First-principles data

HSEsol predicts that rhombohedral boron carbide has an isotropic shear modulus of 188 GPa, an isotropic Young's modulus of 449 GPa, an isotropic Poisson's ratio of 0.193, an elastic constant C11 of 535 GPa, an elastic constant C12 of 126 GPa and an elastic constant C13 of 79.2 GPa. In the lab, it shows a shear modulus of 185 GPa (298 K), a Young's modulus of 445 GPa (298 K, average of two sources) and a Poisson's ratio of 0.18 (ceramic, hot-pressed, 99.5% dense).
DFT-PBEsol gives YAG (Y3Al5O12) in Ia-3d (remark: without LO-TO splitting) a highest zone-center phonon of 847 cm⁻¹. Measurements on it find a highest zone-centre phonon of 857 cm⁻¹ (garnet, powder, 300 K, Raman spectroscopy).
r2SCANh predicts that rhombohedral CsYTe3O8 in R-3 (on the r2SCAN structure) has a theoretical band gap of 4.56 eV.
rVV10 predicts that trigonal palladium thiophosphate in P-3m1 has a theoretical least direct gap of 1.47 eV.
PBE+U gives m-lanthanum vanadate (remark: the highest polar mode's) a TO phonon at Γ of 849 cm⁻¹.
r2SCAN0 gives chalcopyrite manganese germanium diphosphide a theoretical band gap of 2.90 eV.
DFT (r2SCAN) predicts that cubic gadolinium gallium garnet in Ia-3d has a longitudinal speed of sound of 6.40 km/s, a transverse speed of sound of 3.50 km/s and a Debye temperature of 509 K. When Gd3Ga5O12 (Ia-3d) is measured, the longitudinal speed of sound is 6.4 km/s (garnet, single crystal, 293 K, Hill average of single-crystal constants, adiabatic, ultrasonic pulse), the transverse speed of sound is 3.529 km/s (garnet, single crystal, 298 K, Hill average of single-crystal constants, adiabatic, ultrasonic pulse) and the Debye temperature is 512 K (garnet, single crystal, from elastic constants, from measured elastic constants, Brillouin scattering).
optB88-vdW predicts that AlB2-type tantalum diboride has a longitudinal speed of sound of 6.71 km/s, a transverse speed of sound of 3.90 km/s and a Debye temperature of 612 K. When TaB2 (P6/mmm) is measured, the Debye temperature is 545 K.
revTPSS gives geikielite (MgTiO3) in R-3 a volume of 10.3 Å³ per atom. In the lab, it shows a volume of 10.25 Å³/atom (diffraction).
BLYP predicts that cubic cadmium indium sulfide has an electronic permittivity of 7.85. When it is measured, the electronic permittivity is 6.5.
DFT-PBE predicts that cuprostibite (dicopper antimonide) has a formation energy of 0.03 eV per atom. In experiments on it, the formation enthalpy is -2.74 kcal/mol (298 K).
LAK predicts that YB4 in P4/mbm has a volume of 10.2 Å³ per atom. In experiments on it, the volume is 10.16 Å³/atom (diffraction).
AM05 gives orthorhombic barium manganese fluoride in Cmc21 (remark: in its own antiferromagnetic order) a magnetic moment of 0.00 μB per atom.
HISS gives body-centered cubic silver orthophosphate (on the r2SCAN structure) a theoretical band gap of 2.64 eV.
r2SCANh predicts that tetragonal cadmium telluromolybdate in P-421m has a theoretical band gap of 4.30 eV. In experiments on CdMoTeO6 (P-421m), the band gap is 3.59 eV (tetragonal).
hybrid DFT (HSE06) gives MoBr3 in Pmmn (remark: in its own antiferromagnetic order) a magnetic moment of 0.00 μB per atom.